Simulation summary

Formula  Symmetry  System  Method  Remark  E_form [eV/atom]  lab value
Y₃Cu₃AlIn₂  Ama2, orthorhombic  -  PBEsol  -  -0.46  -
ordered Ga₀.₅Al₀.₅Bi  Pmm2, orthorhombic  -  r2SCAN  -  -0.01  -
SnPt2S4Se2  P3m1  -  vdW-DF-cx  doubtful: it includes the strain energy of another functional's geometry  -0.51  -
MoPt₃S₈  C2/m, monoclinic  -  rev-vdW-DF2  -  -0.47  -
Zr3CN2  P-3m1  -  LDA  doubtful: it includes the strain energy of another functional's geometry  -1.66  -
Ba₃ZnP₂O  P4/mmm, tetragonal  -  MACE-MPA-0 (machine-learned potential)  -  -1.28  -
B5P2AsSb2  R3m  -  PBEsol  -  0.10  -
La3NbO7  Pnma  -  MACE-MPA-0+D3(BJ) (machine-learned potential)  -  -3.51  -
Ti6Ge2Si  P-62m  -  PBEsol  -  -0.72  -
LaFeO₃  Imma, orthorhombic  -  LAK  doubtful: it includes the strain energy of another functional's geometry  -2.87  LaFeO3 (Pnma): formation enthalpy = -1374 kJ/mol (298 K)
RuCoPtPd  Pmmm, orthorhombic  -  LDA  doubtful: it includes the strain energy of another functional's geometry  0.17  -
SnGe2Si5  Pmm2  -  HSE06  doubtful: it includes the strain energy of another functional's geometry  0.08  -
ScSb  Pm3̄m, cubic  -  MS-PBEl  -  -0.66  ScSb (Fm-3m): formation enthalpy = -224 kJ/mol (298 K, direct synthesis calorimetry)
ReCr₅  Cmmm, orthorhombic  -  PBEsol  -  0.02  -
SnS  I4/mmm, tetragonal  -  r2SCAN  -  -0.44  SnS (Pnma): formation enthalpy = -100 kJ/mol, or -0.5182 eV/atom (298 K)
AgHoO₂  R3̄m, rhombohedral  -  r2SCAN  not the ground state  -2.42  -
Hf₅Ru₄Co  P4/mmm, tetragonal  -  HSE06  -  -0.82  -
PbHg₂ZnTe₄  P4̄m2, tetragonal  -  r2SCAN+rVV10+SOC  -  -0.21  -
RbScGaF₇  Imma, orthorhombic  -  r2SCAN  -  -3.48  -
TiPd2Cu4  C2/m  -  r2SCAN  -  -0.26  -
TaZrTi₂O₈  P422, tetragonal  -  LDA  doubtful: it includes the strain energy of another functional's geometry  -3.37  -
Ta₃Hg  Pm3̄n, cubic  -  HSE06  -  0.22  -
CaAt₂  P3̄m1, trigonal  -  PET-MAD-S 1.6+D3(BJ) (machine-learned potential)  -  -1.68  -
Cs₂NaRhF₆  Fm3̄m, cubic  -  r2SCAN  -  -2.66  -
TaMo₃O₈  R3̄, rhombohedral  -  HSE06  doubtful: it includes the strain energy of another functional's geometry  -1.98  -
NdBi2O4Cl  P4/mmm  -  MACE-MPA-0 (machine-learned potential)  -  -2.15  -
Pb₂TiBiSe₆  R3̄, rhombohedral  -  PBEsol  -  -0.49  -
In₄Hf₂SnO₁₂  P1, triclinic  -  r2SCAN  -  -2.47  -
Ag₄SiGeS₆  P1, triclinic  -  HSE06  doubtful: it includes the strain energy of another functional's geometry  -0.38  -
BiAsTe3  P21/m  -  optB88-vdW  doubtful: it includes the strain energy of another functional's geometry  -0.05  -
La₃CoAlS₇  P6₃, hexagonal  FM state  r2SCAN  -  -1.96  -
W₄Ir₃RhCo₂  C2, monoclinic  -  LDA  doubtful: it includes the strain energy of another functional's geometry  -0.13  -